Calculations on LiMnP (P4222, tetragonal) with DFT-r2SCAN yield a site magnetic moment (max.) of 3.97 Bohr magnetons, a magnetization of 0.00 T and an energy by which FM order is favored over the best competing order of -460 meV per magnetic atom. With r2SCAN+U, we obtain for Cd2MnUO6 (R3, rhombohedral) (remark: the magnetic order is undecided) a site magnetic moment (max.) of 4.16 Bohr magnetons, a magnetization of 0.43 T and an energy by which FM order is favored over the best competing order of 0.0 meV per magnetic atom. With DFT-r2SCAN, we obtain for BaVO3 (Pm-3m) a site magnetic moment (max.) of 0.87 Bohr magnetons, a magnetization of 0.19 T and a magnitude of the spin polarisation P at the Fermi energy of 100 %. With DFT-r2SCAN, we obtain for Ba3LaRu2O9 (P63/mmc, hexagonal) a site magnetic moment (max.) of 1.36 Bohr magnetons, a magnetization of 0.00 T and an energy by which FM order is favored over the best competing order of -10 meV per magnetic atom. When it is measured, the ordered moment is 1.4 μB (6-layer polytype, for Ru, 1.6 K, neutron powder diffraction). With DFT-r2SCAN, we obtain for NaMnF5 (C2/m, monoclinic) a site magnetic moment (max.) of 2.36 Bohr magnetons, a magnetization of 0.00 T and an energy by which FM order is favored over the best competing order of -10 meV per magnetic atom. With DFT-PBE, we obtain for CaFe2Os2B4 (P-4, tetragonal) a site magnetic moment (max.) of 0.99 Bohr magnetons, a magnetization of 0.24 T, a magnitude of the spin polarisation P at the Fermi energy of 51 % and an energy by which FM order is favored over the best competing order of 6.3 meV per magnetic atom. Calculations on MnAsO4·H2O (C2/c) with DFT-PBEsol yield a site magnetic moment (max.) of 3.10 Bohr magnetons, a magnetization of 0.00 T and an energy by which FM order is favored over the best competing order of -24 meV per magnetic atom. With DFT-PBE, we obtain for spinel Lu2MnS4 a site magnetic moment (max.) of 4.13 Bohr magnetons, a magnetization of 0.00 T and an energy by which FM order is favored over the best competing order of -11 meV per magnetic atom.